| Formula | Space group | System | Theory | Remark | Result | observed |
|---|---|---|---|---|---|---|
| Ag4P3 | P-1 | - | r²SCAN+rVV10 | - | crystal density 6.80 g/cm^3; energy above the lowest-energy combination of other phases 45 meV per atom; energy of cohesion 3.31 eV atom⁻¹; electronic DOS g(EF) 0.13 per eV per atom | - |
| Sr2Cu2IrO5 | P2/m | - | DFT (r2SCAN) | the magnetic order is undecided | magnetic moment 0.1 μB per atom | - |
| Mn2CuBe7Al2 | R-3m | - | DFT (r2SCAN) | - | maximum on-site magnetic moment 2.77 μB; μ_0M_s 0.00 T; modulus of the electron spin polarization P(EF) 0.00 %; E(lowest non-FM order) − E(FM) -95 meV per magnetic atom | - |
| CuGaO | P21/m | - | DFT (r2SCAN) | - | magnetic moment 0.0 μB per atom | - |
| GaMoTe2 | P-1 | - | r²SCAN+rVV10 | - | magnetic moment 0.0 μB per atom | - |
| MnIr | I41/amd | - | DFT (r2SCAN) | - | volume per atom 14 Å3/atom | MnIr (P4/mmm): volume 13.53 Å³/atom (diffraction) |
| HfFeCu2 | R3m | - | DFT (r2SCAN) | the magnetic order is undecided | maximum on-site magnetic moment 2.30 μB; μ_0M_s 0.00 T; modulus of the electron spin polarization P(EF) 0.00 %; E(lowest non-FM order) − E(FM) -2 meV per magnetic atom | - |
| LaLuGa2O6 | Ibca | - | DFT (r2SCAN) | - | magnetic moment 0.0 μB per atom | - |
| Sr3ScInSb4 | Pmn21 | - | hybrid DFT (HSE06) | - | volume per atom 35 Å3/atom | - |
| V4Mo2O13 | P1 | - | r²SCAN+U | - | volume per atom 12 Å3/atom | - |
| LiCuMgSnSe4 | I-4 | - | r²SCAN+rVV10 | - | volume per atom 24 Å3/atom | - |
| C13H2 | P-1 | - | r²SCAN+rVV10 | - | volume per atom 9 Å3/atom | - |
| Mg2SiO4 | I-4 | - | DFT (r2SCAN) | - | volume per atom 12 Å3/atom | Mg2SiO4 (Pnma): volume 10.34 Å³/atom (diffraction) |
| Sr2CoGaO5 | P1 | - | r²SCAN+U | - | maximum on-site magnetic moment 2.82 μB | - |
| Tb3Cr3Te4 | P4mm | - | DFT (r2SCAN) | - | volume per atom 25 Å3/atom | - |
| Nowotny–Juza LiZnP | - | start: r²SCAN | G0W0@r²SCAN | - | G0W0-corrected r2SCAN minimum direct band gap 2.68 eV; direct QP gap minus fundamental QP gap (G_0W_0 from r2SCAN) 0.54 eV | - |
| Fe2Se3 | Imm2 | - | DFT (r2SCAN) | - | ΔEf -0.3 eV atom⁻¹ | - |
| SnCF8 | Cm | - | r²SCAN+rVV10 | - | magnetic moment 0.0 μB per atom | - |
| Y2TaTe5 | P-1 | - | r²SCAN+rVV10 | - | ΔEf -1.1 eV atom⁻¹ | - |
| HoCoFeCl7 | P-1 | - | r²SCAN+U+rVV10 | - | ΔEf -1.7 eV atom⁻¹ | - |
| Co3Rh5 | P63/mmc | - | DFT (r2SCAN) | - | volume per atom 13 Å3/atom | - |
| Ge3Se4 | P-1 | - | r²SCAN+rVV10 | - | ΔEf -0.3 eV atom⁻¹ | - |
| Mo2SbO6 | P42/mnm | - | r²SCAN+U | - | B0 226 GPa | - |
| Zn3VO5 | Pca21 | - | r²SCAN+U | the magnetic order is undecided | maximum on-site magnetic moment 0.82 μB; μ_0M_s 0.11 T; E(lowest non-FM order) − E(FM) 0.0 meV per magnetic atom | - |